DFT results

LuNi₄Sb₄Y₃ (P4̄3m, #215) by r²SCAN => V/N 20.9 Å3/atom
Mo₂Si₄TaTi (Pmm2, #25), +3% [010] uniaxial strain by HSE06 => V/N 14.8 Å3/atom
HgK₂Te₂ (I4/mmm, #139) by MACE-MPA-0 (machine-learned potential) (remark: doubtful: it relaxed to a cell whose proportions differ from the given one's by over 8%) => elastic modulus C44 1.62 GPa, Hill-averaged Poisson ratio 0.287, aggregate compressional wave velocity VP 2.047 km/s, vt (polycrystal) 1.119 km/s, θD from elastic constants 100.7 K
BaIrRhO6 (P312) by r²SCAN => min. optical phonon freq. at Γ (imag. as negative) 84.87 1/cm
BaLa₂O₃ (P3̄m1, #164) by HSE06 => near-Fermi-level density of states (DOS, window half-width ≈ 0.2 eV) 0.260 states/eV per atom
AuClRb₂ (Fm3̄m, #225) by HSE06 => calculated energy gap 3.96 eV
6H-CSi (P6₃mc, #186), (101̄0) biaxial strain, ε = +1% by r²SCAN => min. optical phonon freq. at Γ (imag. as negative) 145.6 1/cm, relative permittivity εr (electronic contribution, averaged over directions) 6.657, long-wavelength index of refraction (isotropic average) 2.580 [observed: unstrained CSi (6H, P63mc): electronic permittivity 6.7 (300 K); unstrained CSi (α, 6H, P63mc): refractive index 2.67]
BiGa₂O₈Ta (Cmmm, #65) by r²SCAN => electron effective mass 0.29 m_e
AuPd₂Sn (Fm3̄m, #225) by r²SCAN => V/N 16.9 Å3/atom
WCoGe (P63mc) by r²SCAN => heat of formation 0.16 eV atom⁻¹
LaIrGe (P4/nmm) by PET-OMat-S (machine-learned potential) (remark: without LO-TO splitting) => highest Γ-point phonon frequency 206 1/cm
BaO₂ (Immm, #71) by r²SCAN => density 5.121 g/cc, mean nearest-neighbor separation 1.905 Å, a-axis length 4.498 Å, b lattice parameter 4.648 Å, length of lattice vector c 5.252 Å, average distance d_avg from Ba to the 8 nearest atoms 2.739 Å [observed: BaO2 (tetragonal, I4/mmm): density 5.43 g/cm³]
ordered Al₀.₅In₀.₅P₀.₂₅As₀.₂₅Sb₀.₅ (Cm, #8) by MACE-MPA-0 (machine-learned potential) => VRH shear modulus G 23.08 GPa, Hill-averaged Young's modulus 60.37 GPa, maximum phonon frequency at Γ (simulation cell) 335.0 1/cm, enthalpy of mixing ΔH_mix from the Cm end members In₄PAsSb₂ and Al₄PAsSb₂ 13.68 meV/atom, Hill-averaged Poisson ratio 0.308, theoretical Vickers hardness (Hv, empirical model) 3.485 GPa
P₂W (Cmc2₁, #36), (001) biaxial strain, ε = -1% by r²SCAN => longest center-to-vertex distance in the P coordination polyhedron 2.154 Å, lattice strain Δd/d0 of the (001) planes 0.672 %
ordered YAgZn₀.₅Hg₀.₅Ga₂ (C222, #21) by PET-OMat-S (machine-learned potential) => K0 76 GPa
Mg4HgSe2Te3 (Imm2) by HSEsol => K0 44 GPa
BaCu2HfSe4 (I222) by PBEsol => heat of formation -0.96 eV atom⁻¹
Si₂Ta₂Zr (P4/mbm, #127) by r²SCAN => near-Fermi-level density of states (DOS, window half-width ≈ 0.2 eV) 0.208 states/eV per atom
AuBaSn (P6̄m2, #187) by PBEsol (remark: doubtful: it relaxed to a cell whose proportions differ from the given one's by over 8%) => θD from elastic constants 161.2 K
AgCuFr₂S₄Ti (C222, #21) by r2SCAN+D3(BJ)-ATM => V/N 26.9 Å3/atom
AuCuGaInTe₄ (I4̄, #82) by PBEsol => V/N 29.5 Å3/atom
ordered Ca₀.₅Sr₁.₅Zn (P4mm, #99) by WC => near-Fermi-level density of states (DOS, window half-width ≈ 0.2 eV) 0.813 states/eV per atom
ordered LiSe₀.₇₅S₀.₂₅ (P3m1, #156), applied [0001]–[112̄0] shear of +3.6% by r²SCAN => min. optical phonon freq. at Γ (imag. as negative) 11.41 1/cm
chalcopyrite-type Sb₂SnZn by LDA (remark: without LO-TO splitting) => highest Γ-point phonon frequency 211 1/cm
AgCuHfSe₃ (Cmcm, #63) by r²SCAN => electron effective mass 0.36 m_e
AgNi₅Sn₂ (Amm2, #38) by rSCAN (remark: doubtful: it includes the strain energy of another functional's geometry) => heat of formation -0.02 eV atom⁻¹
Ge₃Y (Cmcm, #63), -2% [010] uniaxial strain by r²SCAN => longest center-to-vertex distance in the Y coordination polyhedron 3.224 Å, ⟨ε⊥⟩ 0.476 %
Mn₂P₂Sr (Fmmm, #69) by TASK => calculated energy gap 0.00 eV
ordered InAl₀.₅Ga₀.₅Se₃ (P1, #1) by MGGAC => electron effective mass 0.25 m_e
Bi₂Ga₄SeSn (I4̄2m, #121), at the lattice parameters of Ga₄SnSb₂Se by HSE06 => calculated energy gap 0.00 eV
Au₂GeMgS₄ (I4̄, #82) by PBEsol+D3(BJ) => V/N 20.9 Å3/atom
3C-Ag, +1% [110] uniaxial strain by r²SCAN => V/N 17.3 Å3/atom [observed: unstrained Ag (Fm-3m): volume 17.06 Å³/atom (diffraction)]